Simulation summary

Mg₂O₄Sn in Pbam | HSE06 | calculated band gap 4.75 eV
Au₆CuZn₂ in P4₂/mnm | r2SCAN | calculated band gap 0.00 eV
BaO₈ThV₂ in I4̄m2 | HSE06 | calculated band gap 4.45 eV
perovskite NaSbO3 in Pnma | DD-r²SCANH with spin-orbit coupling | calculated band gap 4.20 eV [experiment: NaSbO3 (ilmenite, R-3): band gap 3.6 eV]
Ba₂Cu₂S₃ in C2/m | an optimally tuned hybrid with spin-orbit coupling | calculated band gap 2.11 eV
F₅HoK₂ in Pnma | r²SCAN+rVV10 (remark: 4f levels left out) | calculated band gap 7.90 eV
HgS₄Zn₃ in I4̄2m | HSE06 | calculated band gap 2.42 eV
AgAlTe2 in I-42d, start: r²SCAN | GW (G₀W₀@r²SCAN) | calculated band gap 2.31 eV [experiment: band gap 2.27 eV]
AsLaO₃ in P2₁/m | DD-r²SCANH with spin-orbit coupling | calculated band gap 4.74 eV
Co₂Pr₃Sn₇ in Cmmm | r2SCAN (remark: 4f levels left out) | calculated band gap 0.00 eV
Bi₆MoO₁₂ in R3̄ | HSE06 | calculated band gap 2.61 eV
As₂CaMg₂ in P3̄m1 | r²SCAN+rVV10 | calculated band gap 1.63 eV
CaIn2O4 in Fd-3m, start: r²SCAN | GW (G₀W₀@r²SCAN) | calculated band gap 4.10 eV [experiment: CaIn2O4 (orthorhombic, Pnma): band gap 3.88 eV (powder, diffuse reflectance)]
GaO₃Sc in Pnma | HSE06 | calculated band gap 6.22 eV
HfPbSe₄Tl₂ in C2/c | r²SCAN+rVV10 | calculated band gap 0.80 eV
Cu₆Pt in R3̄m | r2SCAN | calculated band gap 0.00 eV
Ag₂HgSe₂SnTe₂ in P1 | r²SCAN+rVV10 | calculated band gap 0.09 eV
GaHSiSr in P3m1 | HSE06 | calculated band gap 0.92 eV
BiCl₄Cs in Cmc2₁ | HSE06 | calculated band gap 2.70 eV
Ba₂O₇Si₂Zn in C2/c | r2SCAN | calculated band gap 4.77 eV
BiO₆₄V₁₅Zn₂₄ in Cm | HSE06 | calculated band gap 2.93 eV
CuKSc₂Se₄ in Cmcm | HSE06 | calculated band gap 1.42 eV
InMg₃ in P6₃/mmc | r²SCAN+rVV10 | calculated band gap 0.00 eV [experiment: InMg3 (AuCu3 type, Pm-3m): band gap 0 eV (a metal, no gap)]
As₄BeSi₂Zn in I4̄ | HSE06 | calculated band gap 1.77 eV
zincblende MgO | HSE06 | calculated band gap 5.29 eV [experiment: MgO (Fm-3m): band gap 7.8 eV]
In₁₅O₄₀Pb₈Sb in Cm | HSE06 | calculated band gap 0.00 eV
Ca2SiB2O7 in P-421m | DD-r²SCANH | calculated band gap 9.67 eV
HfV2O7 in Pa-3 | r2SCAN | calculated band gap 3.05 eV
As₃Bi₄S in Pm | r²SCAN+rVV10 | calculated band gap 0.00 eV
Sc2Te5O13 in P-1 | HSE06 | calculated band gap 4.09 eV
C15 Ir₂Sr | r2SCAN | calculated band gap 0.00 eV [experiment: band gap 0 eV (Laves, a metal, no gap)]
AlCNSi in P3m1 | evGW0 | calculated band gap 5.03 eV